Simulation summary

DFT-PBEsol gives monoclinic ordered In₀.₇₅Al₀.₂₅P₀.₅Sb₀.₅ [Cm] a ΔHf of -0.14 eV/atom. SevenNet-0 (machine-learned potential) predicts that AuSeO3 [P21/m] (remark: without LO-TO splitting) has a highest optical phonon frequency at Γ of 746 cm⁻¹. MACE-MPA-0 (machine-learned potential) predicts that CSi7 [P-4m2] (+3% uniaxial strain along [110], other dimensions held) has an E_strained − E_unstrained of 5.535 meV atom⁻¹ and a uniaxial stress σ (positive in tension) of 3.323 GPa. BEEF-vdW predicts that CaCu3Si2 [C2/m] has a density of states within about 0.4 eV of the Fermi energy of 0.403 states/eV per atom. PET-OMat-S (machine-learned potential) predicts that Mg2Zn4Se5S [P1] (remark: without LO-TO splitting) has a highest optical phonon frequency at Γ of 320 cm⁻¹. DFT-r2SCAN gives cubic Ca₈Pd [Fm3̄m] an atomic volume of 39.7 Å3/atom. DFT-PBEsol predicts that orthorhombic ordered In₀.₂₅Al₀.₇₅As₀.₂₅P₀.₂₅Sb₀.₅ [I2₁2₁2₁] has an atomic volume of 26.6 Å3/atom. MGGAC predicts that tetragonal BaVMnP₂ [I4̄m2] (remark: doubtful) has a computed Eg of 0.00 eV. PBEsol+D3(BJ)+SOC predicts that monoclinic Na₅NpO₆ [C2/m] (+0.75% (100) biaxial strain) has an atomic volume of 12.4 Å3/atom. Measurements on unstrained Na5NpO6 (C2/m) find a volume of 13.07 Å³/atom (298 K, diffraction). HSE06+D3 predicts that tetragonal FeO₄ [I4̄2m] (same cell size and shape as RuO₄) (remark: doubtful: two programs disagree under rev-vdW-DF2) has a computed Eg of 2.10 eV. PET-MAD-S 1.6 (machine-learned potential) gives trigonal Si₅C₃Ge₂ [P3m1] a stiffness matrix element C44 of 75.59 GPa, a Voigt-Reuss-Hill Poisson ratio ν_VRH of 0.256, an empirical-model Hv of 11.65 GPa, a longitudinal wave velocity of the polycrystalline aggregate of 7.816 km/s, an aggregate shear-wave velocity VS of 4.474 km/s and a ΘD (elastic) of 616.1 K. PET-OMat-S (machine-learned potential) predicts that orthorhombic IrCo₂RuSi₄ [Pmmm] has a ΔHf of -0.37 eV/atom. PBEsol0 predicts that trigonal Mg₃Cd₂ZnSe₆ [P3m1] has a computed Eg of 2.72 eV. DFT-r2SCAN predicts that BaSrZr2As4O16 [C2/m] has a computed Eg of 4.27 eV. DD-PBE0 predicts that trigonal Sr₂MgSe₃ [P3̄m1] has a computed Eg of 3.22 eV. DFT-r2SCAN predicts that orthorhombic MnCo₄Ga₃ [Pmmm] (+1.6% (100) biaxial strain) (remark: doubtful) has a density of states within about 0.2 eV of the Fermi energy of 0.398 states/eV per atom, a spin polarization ratio near the Fermi energy of 41.38 % and a largest single-site spin moment (m_max) of 3.323 μ_B.